Computed values

compound  symmetry  case  method  remark  result  observed
η-Nb3Fe3N  Fd-3m  (100) surface, ending in half a plane of Nb over Nb  DFT (r2SCAN)  -  mean surface energy γ 2.98 J m-2; directionally averaged mean tensile surface stress f 1.2 N/m  -
V4SiSe4S4(100) slab  F-43m  top layer 2 Se, then 2 S  DFT (r2SCAN)  -  site-projected magnetic moment of the outermost V atoms 1.31 μB  -
brannerite-type CuV2O6  C2/m  neutral O-site vacancy, site 4i at 0.35 0 0.89, O-rich  DFT (r2SCAN)  -  E_f 1.9 eV  -
corundum (Al2O3)  -  N–Ca complex (N_O–Ca_Al)  DFT (r2SCAN)  Ca_Al–N_O(+4) can rearrange into a lower defect; Ca_Al–N_O(+4) may not be converged; the host may rearrange around Ca_Al–N_O(+2); the host may rearrange around Ca_Al–N_O(+4)  ε(+4/+2) − Ev -0.45 eV  -
HfSnS3 (hafnium tin sulfide)  Pnma  Sn antisite on the Hf site  r2SCAN+rVV10 with HSE06 band edges  -  ε(0/−1) − Ev 1.31 eV; Ec − ε(0/−1) 0.36 eV; ε(−1/−2) − Ev 1.39 eV; Ec − ε(−1/−2) 0.28 eV  -
β-BiFeO3(110) slab  Pnma  top layer Bi, then half a plane of O, O and O  r2SCAN+U  -  E_CBM − ESS (lowest unoccupied surface state) 0.20 eV; mean tensile surface stress (τ11 + τ22)/2 0.0 N/m  -
wurtzite GaN  P63mc  C on Ga's site next to a vacancy of Ga  DFT (r2SCAN)  -  complex binding energy for (C_Ga–V_Ga)^{••} formed from C_Ga^{•} + V_Ga^{•} (positive = bound) 1.11 eV; complex binding energy for (C_Ga–V_Ga)^{•} formed from C_Ga^{•} + V_Ga^{×} (positive = bound) 1.27 eV; complex binding energy for (C_Ga–V_Ga)^{×} formed from C_Ga^{•} + V_Ga′ (positive = bound) 1.86 eV; complex binding energy for (C_Ga–V_Ga)′ formed from C_Ga^{•} + V_Ga′′ (positive = bound) 2.16 eV; complex binding energy for (C_Ga–V_Ga)′′ formed from C_Ga^{•} + V_Ga′′′ (positive = bound) 2.41 eV  -
NdCoC2 (neodymium cobalt carbide)  Cc  (110) slab, top layer half a plane of Nd, then Co and, on the other side, top layer half a plane of Nd, then Nd and C  DFT (r2SCAN)  -  mean surface energy γ 1.81 J m-2; directionally averaged mean tensile surface stress f 0.8 N/m  -
zinc-blende GaAs  F-43m  C on As's site next to Cu on Ga's site  hybrid DFT (HSE06)  C_As–Cu_Ga(0) may not be converged  complex binding energy for EF at the VBM (positive = bound) -0.26 eV; complex binding energy for neutral defects (positive = bound) -0.26 eV  -
spinel Sn3N4(100) slab  Fd-3m  top layer half a plane of Sn, then 2 N, from the bulk band edges  DFT (r2SCAN)  -  valence band maximum below the vacuum level 5.8 eV  Sn3N4 (Fd-3m): ionisation energy = 5.9 eV (film)
cerussite (PbCO3)  Pnma  Pb interstitial  hybrid DFT (HSE06)  further charges may be stable  ε(+4/+2) − Ev 0.33 eV; Ec − ε(+4/+2) 4.29 eV; ε(+2/0) − Ev 3.33 eV; Ec − ε(+2/0) 1.30 eV  -
Ba4InO (barium indium oxide)  Cmcm  (100) slab, top layer Ba4InO, then Ba4InO  r2SCAN+rVV10  -  workfunction 2.5 eV  -